Simulation summary

## tin(II) oxide (I4/m, #87), +2.4% biaxial (100) strain at constant perpendicular cell length
r2SCAN+rVV10 results
hole mass (harmonic mean over directions): 1.062 m_e
energy relative to the unstrained cell: 3.429 meV/atom
mean in-plane stress, positive in tension: 1.290 GPa

## Li2AgF3 (P-3m1, #164), pressure: 4.5 GPa
r²SCAN results
remark: doubtful
hole mass (harmonic mean over directions): 2.777 m_e

## AuAl2S3I (Cm, #8)
LDA results
hole mass (harmonic mean over directions): 1.212 m_e

## Na2AlH5 (P4/mmm, #123), biaxial ε∥ = +2.4%, (110) plane
EV93 results
hole mass (harmonic mean over directions): 1.138 m_e
median energy of the optical transitions: 7.531 eV

## Sn4ZnSe2Te3 (R3m, #160)
r²SCAN results
remark: doubtful: the gap is so narrow that the bands may be inverted
hole mass (harmonic mean over directions): 0.475 m_e

## GaAl4P2As3 (R3m, #160), [11-20], [0001] shear strain component = +5.4%
r²SCAN results
hole mass (harmonic mean over directions): 0.278 m_e
energy relative to the unstrained cell: 8.510 meV/atom
shear stress: 2.308 GPa

## CaSeF6 (C2/m, #12)
MS1 results
remark: doubtful
hole mass (harmonic mean over directions): 1.958 m_e

## 2H-tungsten(IV) sulfide (P6_3/mmc, #194), [11-20], [1-100] shear strain component = +3.6%
rVV10 results
hole mass (harmonic mean over directions): 0.675 m_e
energy relative to the unstrained cell: 6.522 meV/atom
shear stress: 3.115 GPa
expt.: WS2 (single layer, P63/mmc): hole mass 0.4 m_e (monolayer, film, 110 K, ARPES)

## LiScSn2O6 (R3, #146)
PBEsol results
remark: doubtful
hole mass (harmonic mean over directions): 3.452 m_e

## BaSrRhH5 (Imm2, #44), +1.2% [100] uniaxial strain
r²SCAN results
hole mass (harmonic mean over directions): 1.754 m_e
energy relative to the unstrained cell: 0.232 meV/atom
uniaxial stress, positive in tension: 0.552 GPa

## Hf2RuPdBi2 (I-42d, #122)
r²SCAN results
hole mass (harmonic mean over directions): 0.247 m_e

## C2H8ZnN2O4Te2 (P2_1/c, #14), pressure: 8 GPa
LDA results
remark: doubtful
hole mass (harmonic mean over directions): 0.783 m_e

## CdS (P3m1)
WC results
hole mass (harmonic mean over directions): 0.301 m_e
expt.: CdS (P63mc): hole mass 0.8 m_e (density-of-states)

## Ga2O6BrCl (R3m, #160)
mTASK results
hole mass (harmonic mean over directions): 3.423 m_e

## cubic perovskite sodium metatantalate
r²SCAN results
remark: doubtful
hole mass (harmonic mean over directions): 1.589 m_e

## aluminium tetraoxycarbide (Cmc2_1, #36)
MGGAC results
remark: doubtful
hole mass (harmonic mean over directions): 5.316 m_e

## Si3GeC2 (Cmc2_1, #36), +1% [100] uniaxial strain
GLLB-SC results
hole mass (harmonic mean over directions): 0.730 m_e

## Hg3Zn3S2Se4 (Cm)
r²SCAN results
hole mass (harmonic mean over directions): 0.181 m_e

## AuTaBr6 (R-3, #148), pressure: 8 GPa
r²SCAN results
remark: doubtful
hole mass (harmonic mean over directions): 0.486 m_e

## Ba2Si3O8 (P21)
PBEsol results
remark: doubtful
hole mass (harmonic mean over directions): 4.703 m_e

## KBaSrO6At (F-43m, #216)
r²SCAN results
remark: doubtful
hole mass (harmonic mean over directions): 2.101 m_e

## CsZnCoH6 (P312, #149), pressure: 3 GPa
PBEsol results
hole mass (harmonic mean over directions): 1.805 m_e

## Sr2Sc2O5 (C2/m, #12)
LDA results
hole mass (harmonic mean over directions): 1.391 m_e

## K2SrPbI6 (Fm-3m, #225), in the K2CaPbI6 lattice
PBEsol results
hole mass (harmonic mean over directions): 0.675 m_e

## lead(II) oxalate (C2/c, #15)
r2SCAN+rVV10 results
remark: doubtful
hole mass (harmonic mean over directions): 1.712 m_e

## BaCaMg4As4 (Cmme, #67)
r2SCAN+D3(BJ) results
remark: doubtful
hole mass (harmonic mean over directions): 0.431 m_e

## rhombohedral boron nitride, [1-100], [11-20] shear strain component = +4.5%
AK13 results
remark: doubtful
hole mass (harmonic mean over directions): 1.101 m_e

## As2O3 (P63mc)
PBEsol results
hole mass (harmonic mean over directions): 2.274 m_e

## SrPdBi2O6 (R3, #146)
WC results
hole mass (harmonic mean over directions): 4.122 m_e

## Ag2PtF6 (P-3m1), on the lattice of K2PtF6
PBEsol results
remark: doubtful
hole mass (harmonic mean over directions): 6.033 m_e

## magnesium carbodiimide (R-3m, #166), -1% [0001] uniaxial strain
rev-vdW-DF2 results
hole mass (harmonic mean over directions): 1.187 m_e
energy relative to the unstrained cell: 1.280 meV/atom
uniaxial stress, positive in tension: -3.526 GPa

## Ba3SrNb2O9 (P-3m1, #164), -1.2% [11-20] uniaxial strain
PBEsol results
remark: doubtful
hole mass (harmonic mean over directions): 1.796 m_e